As measured, Pd2CuSn (cabriite) has a density of 10.7 g/cm³. When intermetallic Pd₂CuSn (space group #123) is calculated with r²SCAN, the unit-cell parameter a is 3.999 Å, the c-axis lattice parameter is 3.839 Å, the crystal density is 10.68 g/cm3 and the avg. NN distance rNN is 2.772 Å. We ran AM05 on the cadmium aluminum carbide CdAl₂C (space group #194) and found that its calculated E_gap is 0.00 eV. When SrB₂PbO₆ (space group #148) (+3% (0001) biaxial strain, out-of-plane dimension fixed) is calculated with GGA-PBEsol, the E(ε) − E(0) is 17.35 meV per atom and the average in-plane stress (tensile positive) is 7.231 GPa. When the yttrium palladium zinc silicide Y₂Pd₃ZnSi₄ (space group #115) ((001)-plane biaxial strain: -2%) is calculated with HSE, the near-Fermi-level density of states (DOS, window half-width ≈ 0.2 eV) is 0.247 states/eV per atom and the average in-plane stress (tensile positive) is -1.065 GPa. As measured, unstrained MnCu2GeS4 (Pmn21) has an ordered moment of 4.3 μB (for Mn, neutron diffraction). When MnCu₂GeS₄ (space group #121) ((001)-plane biaxial strain: -1%) is calculated with r²SCAN, the maximum local spin moment is 4.309 μ_B, the optical transition energy (median) is 4.912 eV, the E(ε) − E(0) is 1.101 meV per atom and the average in-plane stress (tensile positive) is -0.977 GPa. As measured, YSb (NaCl type, Fm-3m) has a formation enthalpy of -1.08 eV/atom. When CsCl-type YSb (space group Pm-3m) is calculated with RPA@r2SCAN, the E_f is -0.94 eV/atom. Experiment gives unstrained Fe (Fm-3m) a volume of 11.89 Å³/atom (diffraction). When fcc elemental iron (space group #225) ([110] axis strained uniaxially by -1%) is calculated with r²SCAN, the volume per atom is 12.3 A^3/atom. When intermetallic Rh₆CuNiAl₄ (space group #139) ((001)-plane biaxial strain: +1.2%) is calculated with PET-OMat-S (machine-learned potential), the volume per atom is 13.5 A^3/atom.